Computed values

When LiScC (F-43m) (+2% uniaxial strain along [111]) is calculated with SCAN, the volume is 12.5 Å3/atom.
We ran Stillinger-Weber (force field) on ZnHgCdSe3 (#8) and found that its volume is 26.1 Å3/atom.
We ran r2SCAN on ordered TiGe0.5Si1.5 (#129) and found that its DOS near EF (about ±0.4 eV) is 0.718 states/eV per atom.
When Al3NiLa4 (#25) is calculated with r²SCAN+rVV10, the formation energy is -0.34 eV atom⁻¹.
We ran EAM (force field) on FeNi5 (P4/mmm) and found that its elastic tensor component C44 is 120.4 GPa, its polycrystalline Poisson's ratio ν (Hill average) is 0.303, its polycrystalline longitudinal elastic wave velocity vl is 5.520 km s⁻¹, its transverse wave speed cT in a polycrystalline solid is 2.937 km s⁻¹ and its Debye temperature from elastic constants is 439.0 K.
We ran PBEsol on Ni5Ge (#65) (remark: without LO-TO splitting) and found that its highest-frequency Γ mode without LO–TO splitting is 296 cm^-1.
When CuBa2LiO4 (#123) is calculated with PBEsol+DMFT, the maximum PM-phase persistent d-shell moment is 0.000 μB and the largest instantaneous d-shell magnetic moment is 0.801 μB.
When CoNb3 (#223) (constrained to the Nb3Rh lattice) is calculated with r2SCAN, the ⟨dNN⟩ is 2.650 Å and the ⟨dNN⟩ (Co site, 12-fold coordination) is 2.878 Å.
When Li2O (lithium oxide) (#136) (uniaxial strain ∥ [100]: -0.75%) is calculated with r2SCAN, the volume is 9.4 Å3/atom. Measurements on unstrained Li2O (Fm-3m) find a volume of 8.22 Å³/atom (diffraction).
When behierite (BTaO4) is calculated with PBEsol, the volume is 8.8 Å3/atom. When it is measured, the volume is 8.82 Å³/atom (diffraction).
We ran PBEsol on TaRu2In (Fm-3m) and found that its elastic tensor component C44 is 124.6 GPa, its polycrystalline Poisson's ratio ν (Hill average) is 0.295, its polycrystalline longitudinal elastic wave velocity vl is 5.504 km s⁻¹, its transverse wave speed cT in a polycrystalline solid is 2.967 km s⁻¹ and its Debye temperature from elastic constants is 394.4 K.
When Al2In4As3Sb3 (#156) (constrained to the In4Al2P3Sb3 lattice) is calculated with HISS, the calculated band-gap energy is 0.70 eV.
When Pb4ZrHf3Y4 (#12) is calculated with optB88-vdW (remark: doubtful: it includes the strain energy of another functional's geometry), the formation energy is -0.29 eV atom⁻¹.
We ran PET-OMat-S+D3(BJ) (machine-learned potential) on Mg2CdO3 (C2/c) and found that its average κL at 300 K is 4.674 W/mK and its average lattice thermal conductivity of the isotopically pure crystal at 300 K is 4.721 W/mK.
We ran SevenNet-0 (machine-learned potential) on ordered Ta0.5Nb0.5W (#10) and found that its bulk modulus is 251 GPa.
We ran PET-OMAD-S (machine-learned potential) on Pb2BeMgAs4 (#82) and found that its elastic tensor component C44 is 27.27 GPa, its polycrystalline Poisson's ratio ν (Hill average) is 0.322, its polycrystalline longitudinal elastic wave velocity vl is 3.541 km s⁻¹, its transverse wave speed cT in a polycrystalline solid is 1.813 km s⁻¹ and its Debye temperature from elastic constants is 204.8 K.
When AgAlSe2 (silver aluminum selenide) (#84) is calculated with GW (G0W0 from r²SCAN), the calculated direct band gap is 4.374 eV. When AgAlSe2 (I-42d) is measured, the band gap is 2.55 eV.
When GaTlCl2F4 (#12) is calculated with PET-MAD-S 1.6 (machine-learned potential) (remark: doubtful: the cell and its end members may not have kept one structure), the mixing energy relative to TlGaF6 and TlGaCl6 in the R-3 structure is 23.81 meV per atom.
We ran PBEsol on ordered Cd0.25Zn0.75O (#160) (remark: without LO-TO splitting) and found that its highest-frequency Γ mode without LO–TO splitting is 566 cm^-1.
When MoV2P3 (#155) is calculated with rMS-RPBEl, the formation energy is -0.74 eV atom⁻¹.
We ran r2SCAN on NbLaBa2O6 (#12) (uniaxial strain ∥ [100]: +2%) and found that its calculated direct band gap is 3.665 eV.
We ran PET-OMat-S (machine-learned potential) on La2Au (P-3m1) and found that its formation energy is -0.41 eV atom⁻¹.
We ran PBEsol on TaAgZn2 (P4mm) (on the lattice of TaCuZn2) and found that its calculated band-gap energy is 0.00 eV.
When Nb5CN4 (#187) is calculated with PBEsol, the electrical resistivity at 300 K is 20.6 micro-ohm cm.
When ordered GaSb0.75P0.25 (#215) (uniaxial strain ∥ [111]: -4.5%) is calculated with LDA, the softest optical mode frequency at q = 0 (negative if unstable) is 53.45 cm^-1.
We ran r2SCAN on MgCaSi2N4 (#82) and found that its softest optical mode frequency at q = 0 (negative if unstable) is 198.8 cm^-1, its mean clamped-ion dielectric constant is 4.483, its zero-frequency electronic refractive index (directional average) is 2.117 and its double refraction (ne − no) is 0.025.
We ran rVV10 on AgCaSeCl (#166) ((0001) biaxial strain, ε = +3%) and found that its elastic strain energy is 5.671 meV per atom and its average in-plane normal stress (+ tensile, − compressive) is 1.179 GPa.
We ran HSE03 on Cu2Ti3 (#139) and found that its softest optical mode frequency at q = 0 (negative if unstable) is 154.2 cm^-1.
When ordered Mg0.75Zn0.25O (#221) (uniaxial strain ∥ [111]: -4.5%) is calculated with QSGW, the calculated band-gap energy is 6.38 eV.
We ran r2SCAN on CoAuSn4 (P4/mmm) and found that its unit cell dimension a is 4.483 Å, its c is 6.618 Å, its density is 9.124 g cm⁻³, its ⟨dNN⟩ is 2.735 Å and its mean separation ⟨d⟩ between cobalt and its 8 closest neighbors is 2.708 Å.
When GaMo2TiC2 (#194) is calculated with HSE06, the DOS near EF (about ±0.4 eV) is 0.328 states/eV per atom.
When OsSc2Mg3 (#123) is calculated with r²SCAN+SOC, the DOS near EF (about ±0.2 eV) is 0.381 states/eV per atom.